First-principles data

crystal, symmetry, system, method, remark, highest zone-center phonon frequency [cm⁻¹], measured
AgInO, P4/mmm, -, SevenNet-l3i5 (machine-learned potential), without LO-TO splitting, 218, -
PtTe, -, atomically thin sheet, PBEsol, without LO-TO splitting, 176, -
SnSiO4, C2221, -, SevenNet-l3i5 (machine-learned potential), without LO-TO splitting, 997, -
Sn3Ge3N8, P-6, -, PET-OMAD-S+D3(BJ) (machine-learned potential), without LO-TO splitting, 839, -
fluorite-type CoSi2, Fm-3m, at 5 GPa, GFN1-xTB (tight binding), without LO-TO splitting, 361, -
ZrO2, P42/nmc, at 1.5 GPa, LDA, without LO-TO splitting, 668, "ZrO2 (tetragonal, P42/nmc) at ambient pressure: highest zone-centre phonon 648 cm⁻¹ (powder, Raman spectroscopy)"
SrBa3Te4, Pm-3m, +1% uniaxial strain along [110], PBEsol, without LO-TO splitting, 112, -
W2TiRuO8, P2/m, -, SevenNet-l3i5 (machine-learned potential), doubtful: it relaxed to a cell whose proportions differ from the given one's by over 8%; without LO-TO splitting, 579, -
TaS2, -, sheet, LDA, without LO-TO splitting, 380, -
TiO2 (anatase), -, +2.4% biaxial strain in the (001) plane, PBE, without LO-TO splitting, 551, "unstrained TiO2 (anatase, I41/amd): highest zone-centre phonon 639 cm⁻¹ (powder, Raman)"
InCoRuTa, P4mm, -, PET-OMat-S (machine-learned potential), without LO-TO splitting, 223, -
Al3As2Bi, P3m1, -, PET-MAD-S 1.6 (machine-learned potential), without LO-TO splitting, 362, -
Cd4Se3Te, P3m1, +1.5% uniaxial strain along [0001], PET-OMat-S+D3(BJ) (machine-learned potential), without LO-TO splitting, 192, -
InOCl, -, "atomically thin sheet, -1.2% biaxial strain in its plane", optB88-vdW, without LO-TO splitting, 648, -
L21 Co2MnGe, -, -, SevenNet-0 (machine-learned potential), without LO-TO splitting, 203, -
NaCuBr2, P4/mmm, -, LDA, without LO-TO splitting, 245, -